Simulation summary

Within HSE06 hybrid DFT, zinc-blende BP [F-43m] (-3.6% uniaxial strain along [001]) is found to have a calculated band gap E$_g$ of 1.30 eV. Experiment gives unstrained BP (F-43m) a band gap of 2.0 eV (300 K).
zinc-blende GaN [F-43m] was studied in DFT-LDA, where its energy difference ΔE with respect to the wurtzite phase equals 7.10 meV/atom.
scheelite-type BaWO4 [I41/a] (-3% biaxial strain in the (001) plane) was studied in PET-MAD-S 1.6 (machine-learned potential), where its E(ε) − E(0) equals 10.78 meV/atom and its mean in-plane stress σ$_∥$ (positive = tensile) equals -3.520 GPa.
Within HSE06 hybrid DFT, HgZnCd$_2$Te$_4$ [Pm] is found to have a formation energy of -0.51 eV atom⁻¹.
Within GGA-PBEsol, K4H3F [I4/mmm] is found to have an elastic stiffness coefficient c$_{13}$ of 7.71 GPa, an elastic stiffness coefficient c$_{33}$ of 37.85 GPa, an elastic stiffness coefficient c$_{44}$ of 11.09 GPa, a ν$_H$ of 0.215, a longitudinal wave velocity of the polycrystalline aggregate of 4.427 km/s and a S-wave velocity of the polycrystalline material of 2.667 km/s.
GaAuS$_2$ [I-42m] was studied in rVV10, where its average volume per atom equals 24.5 Å^3/atom.
Within HSE06 hybrid DFT, MgAgLa$_2$ [Amm2] (remark: doubtful) is found to have a DOS within ~0.2 eV of E$_F$ of 0.834 states/eV per atom.
LaY2Si6 [R-3m] was studied in r2SCAN meta-GGA, where its average volume per atom equals 20.0 Å^3/atom.
NbTaHf [Imma] was studied in PET-MAD-S 1.6 (machine-learned potential), where its Voigt–Reuss–Hill shear modulus equals 62.15 GPa, its VRH Young's modulus equals 159.7 GPa, its ν$_H$ equals 0.285, its longitudinal wave velocity of the polycrystalline aggregate equals 4.074 km/s, its S-wave velocity of the polycrystalline material equals 2.235 km/s and its Debye temperature derived from elastic moduli equals 272.7 K. When NbTaHf (alloy, Im-3m) is measured, the Debye temperature is 189 K (calorimetric, relaxation calorimetry).
SrGa3 [R-3m] was studied in HSE06 hybrid DFT (remark: doubtful: it includes the strain energy of another functional's geometry), where its formation energy equals -0.35 eV atom⁻¹.
Within SevenNet-0 (machine-learned potential), InSc$_2$N [R-3m] (remark: without LO-TO splitting) is found to have a top zone-centre optical mode of 444 cm^-1.
Within HSE06 hybrid DFT, Ag$_4$NaCl$_5$ [I4/mmm] (+1.5% uniaxial strain parallel to [001]) is found to have a cell parameter a of 3.948 Å, a lattice parameter c of 28.46 Å, a theoretical density of 4.729 g/cm³, a mean nearest-neighbor separation of 2.792 Å, a shortest Na–neighbor distance in the first coordination shell of 2.791 Å and a distance from Na to its farthest first-shell neighbor of 2.863 Å.
Within HSE06 hybrid DFT, Cd$_4$Mg$_2$Se$_5$Te [P3m1] is found to have a calculated band gap E$_g$ of 1.17 eV.
SnHf$_3$C [Pm-3m] was studied in LAK, where its formation energy equals -0.40 eV atom⁻¹.
Within DFT-LDA, Ga$_3$AlIn$_2$As$_4$P$_2$ [Cm] (remark: doubtful: it includes the strain energy of another functional's geometry) is found to have an energy of mixing ΔE$_{mix}$ (reference states: InAl$_2$As$_2$P and InGa$_2$As$_2$P, both in space group P3m1) of -3.035 meV/atom.
Within PET-OMAD-S (machine-learned potential), GaTi$_3$ [Pm-3n] is found to have an average volume per atom of 15.6 Å^3/atom. Experimentally, GaTi3 (P63/mmc) has a volume of 16.54 Å³/atom (diffraction).
ZrKPO$_5$ [C2/c] (using the AgZrPO$_5$ cell parameters) was studied in RS-DDH, where its calculated lowest direct bandgap equals 6.976 eV.
Within AK13, Ga7NAs6 [R3] is found to have an electron band mass of 0.08 mₑ.
Ca$_2$SiGeO$_6$ [Fm-3m] was studied in RPA@r²SCAN, where its formation energy equals -2.79 eV atom⁻¹.
Within HSE06 hybrid DFT, Ag$_4$I$_3$Cl [Pm-3m] (remark: doubtful: it includes the strain energy of another functional's geometry) is found to have an energy of mixing ΔE$_{mix}$ (reference states: AgCl and AgI, both in space group Fm-3m) of 14.69 meV/atom.
Zr$_4$YO$_9$ [P1] (P = 5 GPa) was studied in r2SCAN meta-GGA, where its lowest zone-centre optic mode frequency (negative when imaginary) equals 106.9 cm^-1.
Zn$_2$AuLuY$_2$ [P-3m1] was studied in r²SCAN-L, where its formation energy equals -0.52 eV atom⁻¹.
Ca$_2$SiF$_8$ [C2/m] was studied in GGA-PBEsol, where its electron band mass equals 0.59 mₑ.
Ag$_3$Ni [Pm-3m] was studied in HSE12s (remark: doubtful), where its DOS within ~0.2 eV of E$_F$ equals 0.268 states/eV per atom and its avg. Fermi velocity v$_F$ equals 8.928 10⁵ m/s.